{"compound": "TiAl3", "space_group": "I4/mmm", "system": "in the CuAl3 lattice", "method": "DFT (PBEsol)", "ρλ perpendicular to the c-axis [10⁻¹⁶ Ω m²]": 13.85, "ρλ along the c-axis [10⁻¹⁶ Ω m²]": 11.05}
{"compound": "fcc Sb", "space_group": "Fm-3m", "method": "DFT (PBEsol)", "V/N [Å^3/atom]": 26, "experiment": "volume 24.49 Å³/atom (diffraction)"}
{"compound": "GeSi2N4", "space_group": "Pm", "system": "under uniaxial strain of -3% in the [001] direction", "method": "DFT (PBE)", "lattice parameter a [Å]": 7.827, "length of lattice vector b [Å]": 2.997, "c lattice constant [Å]": 7.578, "volumetric mass density [g/cm3]": 3.937, "average nearest-neighbor distance [Å]": 1.756, "smallest first-neighbour distance of silicon [Å]": 1.716}
{"compound": "Ga3AlP4", "space_group": "Amm2", "method": "PBE0@PBE", "calculated bandgap [eV]": 2.9}